Computed values

## cubic Al<sub>2</sub>PSb [F-43m]
SevenNet-0 (machine-learned potential) results
volume: 24.8 Å³ per atom

## GeSi3O8 [C2], +1.6% biaxial strain in the (001) plane
WC results
hole mass (harmonic mean over directions): 2.301 m_e

## rhombohedral SrSc<sub>2</sub>B<sub>2</sub>O<sub>7</sub> [R32]
GGA-PBE results
volume: 16.8 Å³ per atom

## rhombohedral ScInO<sub>3</sub> (scandium indium oxide) [R3c], biaxially strained by +1% in the (10-10) plane
MACE-MPA-0 (machine-learned potential) results
remark: without LO-TO splitting
highest zone-center phonon: 597 cm⁻¹

## hexagonal intermetallic WSn<sub>2</sub> [P6<sub>2</sub>22]
r2SCAN meta-GGA results
lattice constant a: 5.199 Å
lattice constant c: 7.483 Å
density: 11.98 g/cm³
mean distance to the nearest neighbour: 2.906 Å

## rhombohedral HfZrNO [R3m]
GGA-PBEsol results
volume: 11.6 Å³ per atom

## orthorhombic HfTiGe<sub>2</sub> (hafnium titanium germanide) [Amm2]
WC results
density of states within about 0.2 eV of the Fermi level: 0.444 states/eV per atom
mean Fermi velocity: 4.075 10⁵ m/s

## cubic BaCd<sub>3</sub>S<sub>4</sub> (barium cadmium sulfide) [Pm-3m]
GGA-PBEsol results
computed band gap: 0.00 eV

## orthorhombic In<sub>2</sub>GaAlSb<sub>4</sub> (indium gallium aluminum antimonide) [Fmm2], biaxially strained by -0.75% in the (001) plane
GGA-PBE results
volume: 33.0 Å³ per atom

## trigonal intermetallic CaMg<sub>2</sub>Bi<sub>2</sub> [P-3m1], uniaxial [0001] strain of +3%
GGA-PBEsol results
volume: 30.0 Å³ per atom
expt.: unstrained CaMg2Bi2 (P-3m1): volume 29.76 Å³/atom (diffraction)

## Li2NbBiO6 [R3]
MACE-MPA-0 (machine-learned potential) results
formation energy: -1.96 eV per atom

## fluorite-type NiSi<sub>2</sub>
SCAN results
density of states within about 0.2 eV of the Fermi level: 0.279 states/eV per atom
mean Fermi velocity: 6.788 10⁵ m/s

## WTe<sub>2</sub> (tungsten telluride), two-dimensional structure, ε = +3% along the shortest lattice translation, zero transverse strain
SCAN results
hole mass (harmonic mean over directions): 0.345 m_e
energy relative to the unstrained cell: 8.268 meV/atom
uniaxial stress, positive in tension: 2.557 N/m

## perovskite YVO<sub>3</sub> [Pnma], starting from the P21/c structure
GGA-PBEsol results
magnetic moment: 0.40 μB per atom

## SrFe2PbO6 [P4/mmm], at 8 GPa
GGA-PBE results
magnetic moment: 0.66 μB per atom

## cubic Tb<sub>3</sub>Co<sub>6</sub>Ge<sub>2</sub> (terbium cobalt germanide) [Im-3m]
GGA-PBE results
formation energy: -0.37 eV per atom

## cubic intermetallic Ni<sub>2</sub>MnGa [Fm-3m]
GGA-PBE results
magnetic moment: 1.02 μB per atom
expt.: saturation moment per atom 1.05 μB

## WMo [Cmmm], +2% biaxial strain in the (100) plane, other dimensions held
EAM (force field) results
remark: without LO-TO splitting
highest zone-center phonon: 245 cm⁻¹

## ZnSe (zinc selenide), biaxially strained by +0.5% in the (001) plane
GGA-PBE results
volume: 23.6 Å³ per atom
expt.: unstrained ZnSe (F-43m): volume 22.76 Å³/atom (diffraction)

## Hf2ZrTiO8 [Pm]
HSE06 hybrid DFT results
computed band gap: 4.64 eV

## GaAlN2 [P3m1], +3% uniaxial strain along [0001]
CHGNet 0.3.0 (machine-learned potential) results
volume: 11.3 Å³ per atom

## monoclinic Y<sub>3</sub>Sc<sub>2</sub>InN<sub>6</sub> (yttrium scandium indium nitride) [P2/m], uniaxial [100] strain of +1.5%
GGA-PBE results
electron effective mass: 0.26 electron masses

## tetragonal intermetallic Pd<sub>2</sub>PtNi<sub>5</sub> [P4/mmm]
GGA-PBE results
magnetic moment: 0.54 μB per atom

## As<sub>2</sub>Se<sub>3</sub>, two-dimensional structure, +2.4% in-plane uniaxial strain perpendicular to the shortest lattice vector, other dimensions fixed
PBE0@PBE results
ionization energy: 5.90 eV

## monoclinic intermetallic NiAu [C2/m], biaxially strained by -3% in the (100) plane
EAM (force field) results
energy relative to the unstrained cell: 21.18 meV/atom
mean in-plane stress, positive in tension: -8.596 GPa

## orthorhombic SnGeSe<sub>2</sub> [Cmc2<sub>1</sub>], biaxially strained by +1.6% in the (100) plane
rev-vdW-DF2 results
volume: 26.5 Å³ per atom

## monoclinic Ta<sub>5</sub>NbN<sub>3</sub> (tantalum niobium nitride) [Cm], (001)-plane biaxial strain: +2%, cell clamped out of plane
r2SCAN meta-GGA results
density of states within about 0.2 eV of the Fermi level: 0.329 states/eV per atom
mean in-plane stress, positive in tension: 12.38 GPa

## tetragonal ThRu<sub>2</sub>Ge<sub>2</sub> (thorium ruthenium germanide) [I4/mmm]
r2SCAN meta-GGA results
lattice constant a: 4.287 Å
lattice constant c: 9.920 Å
density: 10.56 g/cm³
mean distance to the nearest neighbour: 2.611 Å
shortest distance from Ge to its first shell of neighbours: 2.444 Å
longest distance from Ge to its first shell of neighbours: 2.611 Å

## Hf2ZrNbO8 [R3m]
SevenNet-0 (machine-learned potential) results
volume: 10.9 Å³ per atom

## monoclinic HfSi<sub>2</sub>N<sub>4</sub> [Cc]
GGA-PBEsol results
computed band gap: 1.86 eV

## monoclinic In<sub>2</sub>GaP<sub>3</sub> (indium gallium phosphide) [Cm], biaxially strained by -0.5% in the (001) plane
DFT-LDA results
longest distance from Ga to its first shell of neighbours: 2.379 Å
strain normal to the (001) plane: 0.288 %

## tetragonal intermetallic MnRu<sub>3</sub> [P4/mmm]
PW91 results
remark: doubtful
computed band gap: 0.00 eV